Computed values

## In3GaAs4 [P-4m2]
HSE06 results
calculated E_gap: 0.47 eV
experimental value: In0.75Ga0.25As (alloy, F-43m): band gap 0.57 eV (12 K, band-to-band photoluminescence peak)

## K2ZrRuO6 [Fm-3m]
PBEsol results
ρ(300 K): 12.4 μΩ·cm

## stannite Cu2CdGeSe4 [I-42m], -3.6% biaxial strain in the (001) plane
r2SCAN results
cell volume per atom: 22.5 A^3/atom

## tantalum hafnium silicide Ta2HfSi6 [C222, #21]
TPSS results
cell volume per atom: 14.8 A^3/atom

## mercury platinum chloride HgPtCl6 [C2/m, #12], ε_[001] = -3%, uniaxial
vdW-DF results
cell volume per atom: 26.7 A^3/atom

## vanadium palladium antimonide V6PdSb [Pm-3, #200]
PBEsol results
remark: without LO-TO splitting
highest phonon wavenumber at q = 0 (without LO–TO splitting): 265 1/cm

## Lu-Ta-Ru compound LuTa2Ru3 [P4/mmm, #123]
PBEsol results
B_0: 208 GPa

## In2AlNSb2 [P3m1, #156], at 2 gigapascals
r2SCAN+rVV10 results
mean density of states in a window of roughly ±0.2 eV centred on E_F: 0.163 states/eV per atom

## lanthanum cobalt platinum arsenide LaCoPtAs2 [I-4m2, #119]
PBEsol results
cell volume per atom: 18.3 A^3/atom

## Pd3TeS4Se [R3, #146]
rVV10 results
mean density of states in a window of roughly ±0.4 eV centred on E_F: 0.420 states/eV per atom
isotropic shear modulus μ (Hill approximation): 26.17 GPa
Young's modulus (Voigt–Reuss–Hill average): 68.62 GPa
C11: 137.8 GPa
C12: 53.10 GPa
C13: 39.41 GPa

## scandium zinc aluminum oxide ScZnAlO4 [R3m, #160], ε_[0001] = -2.4%, uniaxial
PET-OMat-S (machine-learned potential) results
E(ε) − E(0): 4.227 meV atom⁻¹
uniaxial stress (tension positive): -4.962 GPa

## HfZr2S2Se2Te2 [Cm, #8]
r2SCAN+D3(BJ) results
cell volume per atom: 26.9 A^3/atom

## zinc zirconium fluoride ZnZrF6 [R-3, #148], ε_[0001] = +0.8%, uniaxial
PET-OMAD-S (machine-learned potential) results
E(ε) − E(0): 0.135 meV atom⁻¹
uniaxial stress (tension positive): 0.327 GPa

## Na2ZnSiS2Se2 [Fmm2]
SCAN0 results
calculated E_gap: 3.03 eV

## Cd3ZnSe4 [I-42m]
PET-OMAD-S (machine-learned potential) results
lowest optical-branch frequency at the BZ center (negative for an imaginary mode): 46.31 1/cm

## zinc vanadium telluride ZnV2Te4 [C2/m, #12]
PBEsol+DMFT results
calculated E_gap: 0.00 eV

## ordered FeSn0.5Si0.5 [Immm, #71]
PBEsol results
cell volume per atom: 12.5 A^3/atom

## scandium indium gallium nitride ScInGaN3 [P3m1, #156], at 3 gigapascals
HSE06 results
calculated E_gap: 2.84 eV

## Dy2CN2O2 [P-3m1, #164], fixed La2CN2O2 cell
PBEsol results
calculated E_gap: 0.00 eV

## WSnS2Se2 [P-6m2, #187]
BEEF-vdW results
remark: doubtful: it relaxed to a cell whose proportions differ from the given one's by over 8%
cell volume per atom: 23.3 A^3/atom

## cesium sodium copper oxide CsNa2CuO2 [I4/mmm, #139]
PBEsol results
cell volume per atom: 17.5 A^3/atom

## IBr3 [P-1, #2], at 1 gigapascals
HSE06+D3 results
calculated minimum vertical band gap: 2.079 eV

## Al-Co-Ni compound AlCo2Ni [P4/mmm, #123]
N12 results
magnetization M: 0.65 μB/atom

## ordered In0.2Al0.8N [R-3m, #166], at 12 gigapascals
r2SCAN results
remark: without LO-TO splitting
highest phonon wavenumber at q = 0 (without LO–TO splitting): 858 1/cm